Simulation summary

monoclinic Ta<sub>2</sub>PdSe [C2/m, #12] by r2SCAN -> magnetic moment 0.0 μ_B/atom
Fe3GaF12 [R-3c] by PBEsol -> formation energy per atom -2.3 eV/atom
tetragonal MgFe<sub>3</sub>B<sub>8</sub>O<sub>16</sub> [P-4, #81] by r2SCAN+U -> density 3.75 g/cm^3, energy relative to competing phases 60 meV per atom
Cs2WS4 [Cmc21] by r2SCAN+rVV10 -> mean atomic volume 33 A^3/atom; vs measured: Cs2WS4 (Pnma): volume 33.20 Å³/atom (170 K, diffraction)
NaZr2(AsO4)3 [R-3c] by diffusion Monte Carlo on cohesion (with LDA's fixed nodes, against r2SCAN) -> DMC correction to the cohesive energy -0.23 eV/atom
orthorhombic U<sub>2</sub>CrMn<sub>3</sub> [Ama2, #40] by PBE -> density 13.23 g/cm^3, energy relative to competing phases 34 meV per atom, cohesion energy 4.72 eV/atom, N(E<sub>F</sub>) 1.55 per eV per atom
tetragonal Lu<sub>2</sub>TlPb<sub>2</sub> [I4/mmm, #139], no spin by r2SCAN -> density 11.63 g/cm^3, cohesion energy 3.50 eV/atom, N(E<sub>F</sub>) 0.684 per eV per atom
monoclinic V<sub>2</sub>O<sub>3</sub>(OH) [P2<sub>1</sub>, #4] by r2SCAN+U+rVV10 -> mean atomic volume 9 A^3/atom
AgVF7 [C2] by r2SCAN+U -> maximum atomic magnetic moment μ<sub>max</sub> 0.48 Bohr magnetons, magnetization 0.00 T
tetragonal RaZn<sub>2</sub>As<sub>2</sub> [I4/mmm, #139] by HSE06 -> calculated minimum vertical gap between the valence and conduction bands 0.95 eV
orthorhombic TaReB [Cmcm, #63] by PBE -> formation energy per atom -0.5 eV/atom
trigonal LiSb(BO<sub>3</sub>)<sub>2</sub> [P-31c, #163] by r2SCAN -> magnetic moment 0.0 μ_B/atom
Co5Ru6Ga9 [R-3m] by PBE -> formation energy per atom -0.2 eV/atom
tetragonal AlRuO<sub>4</sub> [I4<sub>1</sub>md, #109] by HSE06 -> mean atomic volume 10 A^3/atom
tetragonal BaCdSb<sub>2</sub> [I4/mmm, #139], no spin by r2SCAN -> density 6.31 g/cm^3, cohesion energy 2.81 eV/atom, N(E<sub>F</sub>) 0.16 per eV per atom; vs measured: BaCdSb2 (SrZnBi2 type, I4/mmm): density 6.56 g/cm³ (single crystal, X-ray density, X-ray diffraction)
inverse spinel nickel aluminate [Imma, #74] by r2SCAN -> magnetic moment 0.0 μ_B/atom